Computed values

Formula; Space group; System; Theory; Eg (G0W0/HSE06) [eV]; Smallest same-spin direct gap from G0W0 on top of HSE06 [eV]; Energy separation between spin-up and spin-down conduction band minima from one-shot GW on HSE06 [eV]; Energy separation between spin-up and spin-down valence band maxima from one-shot GW on HSE06 [eV]; expt.
monoclinic copper cadmium oxide CuCd3O4; C2/m; start: HSE06; G₀W₀@HSE06; 1.83; 1.83; 0.00; 0.00; -
monoclinic Cu2ZnMnIn2O6; Pm; start: HSE06; G₀W₀@HSE06; 2.08; 2.24; 0.00; 0.00; -
Cu2MnSnO4; C2/m; start: HSE06; G₀W₀@HSE06; 2.40; 2.62; 0.00; 0.00; -
Cd4NiO5; R-3m; start: HSE06; G₀W₀@HSE06; 1.60; 1.62; 0.00; 0.00; Cd0.8Ni0.2O (alloy, Fm-3m): optical gap = 2.6 eV (film, optical transmittance)
Ni2Sn3O8; R-3m; start: HSE06; G₀W₀@HSE06; 4.91; 4.94; 0.00; 0.03; -